First-principles data

We ran DFT (r2SCAN) on CaMgCd2Al2 [P-3m1] and found that its density is 4.247 g/cm³, its mean distance to the nearest neighbour is 2.863 Å, its lattice constant a is 4.652 Å, its lattice constant c is 7.161 Å and its mean distance from the Cd site to its 3 nearest neighbours is 2.686 Å. When Ga3AlN4 [P3m1] (+1.6% uniaxial strain along [0001], other dimensions held) is calculated with GFN1-xTB (tight binding), the energy relative to the unstrained cell is 1.984 meV/atom and the uniaxial stress, positive in tension is 2.998 GPa. When YCuSi [P63/mmc] is calculated with DFT (r2SCAN), the volume is 19 Å³ per atom. When it is measured, the volume is 18.49 Å³/atom (diffraction). When Al7P2As3Sb2 [R3m] is calculated with hybrid DFT (HSE06), the calculated smallest direct gap is 1.317 eV.